{"compound": "barium zincate", "space_group": "#166", "method": "DFT (PBEsol)", "remark": "without LO-TO splitting", "ω_max(Γ) [cm-1]": 746}
{"compound": "KAlSnO4", "space_group": "#82", "method": "r²SCAN+D3(BJ)-ATM", "remark": "without LO-TO splitting", "ω_max(Γ) [cm-1]": 843}
{"compound": "BaSr2ZnSi2O8", "space_group": "P-3m1", "method": "r2SCAN meta-GGA", "remark": "without LO-TO splitting", "ω_max(Γ) [cm-1]": 1015}
{"compound": "In2SeI4", "space_group": "#139", "method": "optB88-vdW", "remark": "without LO-TO splitting", "ω_max(Γ) [cm-1]": 136}
{"compound": "molybdenum diphosphide", "space_group": "#12", "method": "DFT (PBEsol)", "remark": "without LO-TO splitting", "ω_max(Γ) [cm-1]": 478}
{"compound": "ScTlS2", "space_group": "#166", "method": "PET-MAD-S 1.6 (machine-learned potential)", "remark": "without LO-TO splitting", "ω_max(Γ) [cm-1]": 309}
{"compound": "CdCu2SiSe4", "space_group": "#121", "method": "DFT (PBEsol)", "remark": "without LO-TO splitting", "ω_max(Γ) [cm-1]": 401}
{"compound": "In3GaP3As", "space_group": "#8", "method": "PET-MAD-S 1.6 (machine-learned potential)", "remark": "without LO-TO splitting", "ω_max(Γ) [cm-1]": 346}
{"compound": "Y2Rh2Cu", "space_group": "Immm", "method": "HSE06 hybrid DFT", "remark": "without LO-TO splitting", "ω_max(Γ) [cm-1]": 217}
{"compound": "germanium oxide", "space_group": "#12", "method": "r2SCAN meta-GGA", "remark": "without LO-TO splitting", "ω_max(Γ) [cm-1]": 850, "measured": "GeO2 (rutile-type, P42/mnm): highest zone-centre phonon 873 cm⁻¹ (300 K, micro-Raman spectroscopy)"}
{"compound": "In4PBi2Sb", "space_group": "#115", "method": "PET-OMAD-S (machine-learned potential)", "remark": "without LO-TO splitting", "ω_max(Γ) [cm-1]": 262}
{"compound": "ScCuCoGa", "space_group": "F-43m", "system": "on the lattice of ScIrCoGa", "method": "SevenNet-0 (machine-learned potential)", "remark": "without LO-TO splitting", "ω_max(Γ) [cm-1]": 205}
{"compound": "Li2LaS3", "space_group": "#164", "method": "r2SCAN meta-GGA", "remark": "without LO-TO splitting", "ω_max(Γ) [cm-1]": 268}
{"compound": "Sr2OS", "space_group": "#166", "method": "DFT-LDA", "remark": "without LO-TO splitting", "ω_max(Γ) [cm-1]": 332}
{"compound": "NaNCO", "space_group": "Cmcm", "method": "HSE06+D3(BJ)", "remark": "without LO-TO splitting", "ω_max(Γ) [cm-1]": 2276}
{"compound": "gray arsenic", "space_group": "#166", "system": "-3% uniaxial deformation along [11-20]", "method": "r²SCAN+D3(BJ)", "remark": "without LO-TO splitting", "ω_max(Γ) [cm-1]": 269, "measured": "As (R-3m): highest zone-centre phonon 256 cm⁻¹ (at room temperature, by Raman spectroscopy, on a single crystal)"}
{"compound": "Mg2CdZnO4", "space_group": "#115", "system": "+1% [001] uniaxial strain, lateral dimensions fixed", "method": "DFT (PBEsol)", "remark": "without LO-TO splitting", "ω_max(Γ) [cm-1]": 602}
{"compound": "Sc2SiGeSe6", "space_group": "#146", "system": "-4.5% (0001) biaxial strain", "method": "HSE06+D3(BJ)", "remark": "without LO-TO splitting", "ω_max(Γ) [cm-1]": 485}
{"compound": "ReCu4In", "space_group": "#216", "system": "using the MnCu4In cell parameters", "method": "PET-OMat-S (machine-learned potential)", "remark": "without LO-TO splitting", "ω_max(Γ) [cm-1]": 323}
{"compound": "KTiF5", "space_group": "#71", "system": "using the KZrF5 cell parameters", "method": "r2SCAN meta-GGA", "remark": "without LO-TO splitting", "ω_max(Γ) [cm-1]": 649}
{"compound": "Mg3HgTe4", "space_group": "#215", "system": "P = 8 GPa", "method": "PET-OMat-S (machine-learned potential)", "remark": "without LO-TO splitting", "ω_max(Γ) [cm-1]": 316}
{"compound": "NbNi2", "space_group": "#191", "system": "P = 12 GPa", "method": "DFT (PBEsol)", "remark": "without LO-TO splitting", "ω_max(Γ) [cm-1]": 304}
{"compound": "Au2CaSiTe4", "space_group": "I-42m", "method": "PET-OMat-S (machine-learned potential)", "remark": "without LO-TO splitting", "ω_max(Γ) [cm-1]": 327}
{"compound": "HgTe", "space_group": "F-43m", "system": "+1% biaxial strain in the (110) plane", "method": "r2SCAN meta-GGA", "remark": "without LO-TO splitting", "ω_max(Γ) [cm-1]": 98, "measured": "HgTe (zinc blende, F-43m): highest zone-centre phonon 116 cm⁻¹ (film, 1.5 K, resonant Raman scattering)"}